Q: What does r2SCAN meta-GGA give for a neutral native N interstitial in GeSi5N8 (space group Pm, no. 6) (42-atom supercell, referenced to the pure elements) (remark: doubtful: it includes the strain energy of another functional's geometry)?
A: The ΔEf is 5.11 eV.

Task: estimate the r2SCAN meta-GGA result for TiTaAl2 (110) (space group Pmmm, no. 47) (4.6-Å-thick slab).
Answer: calculated VBM–CBM gap 0.00 eV

Q: What does rev-vdW-DF2 give for Cl substituting for Se in W2S3Se (space group P3m1) (1 in 4)?
A: The substitution energy is 0.78 eV.

Task: estimate the r2SCAN meta-GGA result for Th2Ag (101) (space group I4/mcm, no. 140) (11.3-Å-thick slab).
Answer: work function 3.24 eV

Task: estimate the BLYP result for BaSrTi2O6 (space group I4mm).
Answer: calculated VBM–CBM gap 1.80 eV
Measurements on BaSrTi2O6 (alloy, Pm-3m) find a band gap of 3.46 eV (film, optical absorption edge).

Task: estimate the GGA-PBEsol result for the (100) surface of CoPtSi2 (space group Pmn21) (6.8 Å film).
Answer: density of states within about 0.2 eV of the Fermi energy 0.567 states/eV per atom

Q: What does GGA-PBE give for MgZn2-type W2Ni3Si (10-10) (12.3-Å-thick slab)?
A: The density of states within about 0.2 eV of the Fermi energy is 1.127 states/eV per atom.

Task: estimate the SevenNet-0 (machine-learned potential) result for Sc3GaN4 (space group C2/m, no. 12).
Answer: V/N 11.1 Å3/atom

Q: What does r2SCAN meta-GGA give for TiAl (11-20) (space group P-6m2, no. 187) (5.7-Å-thick slab) (remark: doubtful: it includes the strain energy of another functional's geometry)?
A: The surface energy γ is 1.56 J m⁻².

Task: estimate the GGA-PBEsol result for the (110) surface of rock-salt RbH (space group Fm-3m) (6.3 Å film).
Answer: slab thickness between the outermost nuclei 4.036 Å and smallest interatomic separation 2.871 Å

Task: estimate the r2SCAN meta-GGA result for HgSnCO (11-20) (space group R3m, no. 160) (14.5-Å-thick slab) (remark: doubtful: it includes the strain energy of another functional's geometry).
Answer: surface energy γ 1.15 J m⁻²

Q: What does revPBE give for LiPdGa2 (space group Fm-3m, no. 225)?
A: The density of states within about 0.4 eV of the Fermi energy is 0.245 states/eV per atom.

Q: What does r2SCAN meta-GGA give for ullmannite NiSbS (001) (11.7-Å-thick slab)?
A: The work function is 4.75 eV.

Q: What does GGA-PBEsol give for Pb substituting for In in InAlO3 (space group R32) (1 in 8)?
A: The a is 5.227 Å, the c-axis lattice parameter is 13.63 Å, the ⟨d⟩ from the doped site to its 6 NNs is 2.326 Å and the relative change in volume per atom is 1.510 %.

Q: What does GGA-PBE give for Se at the Br position in B1 NaBr (1 of 16 replaced)?
A: The calculated largest energy gap near the Fermi level is 3.175 eV and the calculated energy gap between occupied and unoccupied states is 0.000 eV.
When undoped NaBr (Fm-3m) is measured, the band gap is 7.1 eV.

Q: What does r2SCAN meta-GGA give for Co at the Ni position (next to 2 Ag and 10 Ni) in Ni7Ag (space group Fm-3m, no. 225) (14.3% Co-doped)?
A: The density of states within about 0.4 eV of the Fermi energy is 1.058 states/eV per atom, the spin polarisation near the Fermi level is -74.61 %, the net spin magnetization integrated over the cell is 6.11 μ_B and the largest on-site spin moment is 2.039 μ_B.